Computed values

With DFT-LDA, we obtain for ordered Mg0.5Zn0.5O (space group R-3m) a mean atomic volume of 9 Å³/atom.
Calculations on Ag7Li (space group Fm-3m) with GFN1-xTB (tight binding) yield a lowest optical-branch frequency at the BZ center (negative for an imaginary mode) of 59.92 cm^-1.
Calculations on bcc Ta (at p = 16 GPa) with GGA-PBEsol yield a bulk modulus B_0 of 265 GPa. When Ta (Im-3m) at ambient pressure is measured, the bulk modulus is 197 GPa (polycrystal, 293 K).
Calculations on Li2CN2 (space group I4/mmm) (at 3 GPa) with PET-OMat-S (machine-learned potential) yield a mean atomic volume of 11 Å³/atom. Measurements on Li2CN2 (I4/mmm) at ambient pressure find a volume of 11.78 Å³/atom (diffraction).
With AM05, we obtain for RuAgCu2 (space group I-4m2) (remark: doubtful: it includes the strain energy of another functional's geometry) a heat of formation of 0.5 eV/atom.
With GGA-PBEsol, we obtain for AgAl (space group P4/nmm) a theoretical density of 6.894 g cm⁻³, a ⟨d_NN⟩ of 2.784 angstrom, a cell length a of 2.859 angstrom, a lattice constant c of 7.949 angstrom and an Al-site bond length averaged over the 12 nearest neighbours of 2.825 angstrom.
With GGA-PBEsol, we obtain for CuAu-I Ga0.5Al0.5As a calculated minimum direct energy gap of 1.005 eV.
Calculations on CNNbZr (space group I4_1md) with GGA-PBEsol yield a density of states within about 0.2 eV of the Fermi energy of 0.325 states/eV per atom, a G_H of 181.5 GPa, an E_Hill of 448.4 GPa, a C11 of 625.9 GPa, a C12 of 124.5 GPa and a C13 of 113.0 GPa.